| Compound | Symmetry | System | Theory | Theoretical minimum direct band gap [eV] | measured |
|---|---|---|---|---|---|
| AlBN2 | Cm | - | HSE06@PBE | 4.789 | - |
| KSnAs | P63mc | - | rev-vdW-DF2 | 0.436 | - |
| zinc-blende BP | F-43m | - | PBE0 | 5.097 | BP (F-43m): smallest direct gap = 4.25 eV (film, photo- and electroreflectance) |
| rock salt SrTe | Fm-3m, #225 | +3.6% biaxial strain in the (111) plane | WC | 2.228 | unstrained SrTe (Fm-3m): smallest direct gap = 3.6 eV (optical spectroscopy) |
| zinc blende ZnS | F-43m, #216 | +1% uniaxial strain along [111] | HSE06@PBE | 3.345 | unstrained ZnS (sphalerite, F-43m): band gap = 3.6 eV |
| alpha-CsCl | Pm-3m, #221 | at 3 GPa | DFT-r2SCAN | 5.756 | CsCl (CsCl type, Pm-3m) at ambient pressure: band gap = 8.3 eV (mostly low-temperature values) |
| CdTe | - | - | DFT-HSE06 | 1.553 | band gap = 1.45 eV (bulk) |
| rhombohedral MgCN2 | R-3m, #166 | +2.4% biaxial strain in the (0001) plane | DFT-PBEsol | 4.316 | - |
| Rb2PtTe2 | Immm | - | HSE06@PBE | 2.280 | - |
| cubic InB3N4 | P-43m, #215 | - | GW (G0W0@PBE) | 4.576 | - |
| cubic NaPF6 | Fm-3m, #225 | +4.5% biaxial strain in the (001) plane | DFT-r2SCAN | 8.119 | - |
| K2NiF4-type Ba2SnO4 | - | - | HSE06@PBE | 4.769 | - |